DFT results

crystal; symmetry; case; functional; remark; top zone-centre optical mode [1/cm]; experiment
SrMg₂InSn; I4mm; +5.4% shear deformation between [110] and [001]; HSE06; without LO-TO splitting; 235; -
Li2MgZnSb2; P-4m2; -; PBEsol; without LO-TO splitting; 348; -
Mo₂Ni; I4/mcm; -; HSE06; without LO-TO splitting; 326; -
RbCaSbI6; P312; -0.75% biaxial strain in the (0001) plane; HSE06; without LO-TO splitting; 187; -
LaPdAg₂; R3m; fixed LaPdCu₂ cell; r2SCAN; without LO-TO splitting; 243; -
epsilon-Ag₃Sn; -; +1.5% strain applied along the [010] axis; r2SCAN; without LO-TO splitting; 153; -
NaLi2BrI2; I4/mmm; at 3 GPa; r2SCAN; without LO-TO splitting; 213; -
Hg₃WN₄; I-42m; -; PBEsol; without LO-TO splitting; 844; -
Ta2Nb7; C2/m; -1% biaxial strain in the (100) plane; r2SCAN; without LO-TO splitting; 200; -
MoO₂Cl₂; Cc; -; rVV10; without LO-TO splitting; 925; -
V₂MoSi; Ama2; -; PBEsol; without LO-TO splitting; 366; -
chalcopyrite CuGaS₂; I-42d; -; PBEsol; without LO-TO splitting; 356; highest zone-centre phonon = 372 cm⁻¹ (chalcopyrite, Raman spectroscopy)
laitakarite (Bi₄Se₃); R-3m; -4.5% uniaxial deformation along [1-100], cell otherwise fixed; MACE-MPA-0+D3(BJ) (machine-learned potential); without LO-TO splitting; 166; -
Ga₃AlPBi₃; Pmm2; fixed Ga₃AlPSb₃ cell; PBEsol; without LO-TO splitting; 399; -
Ba₂HfO₄; Pbam; -; r2SCAN; without LO-TO splitting; 625; -
Nb2Ni3Co; R-3m; at 5 GPa; PET-MAD-S 1.6 (machine-learned potential); without LO-TO splitting; 391; -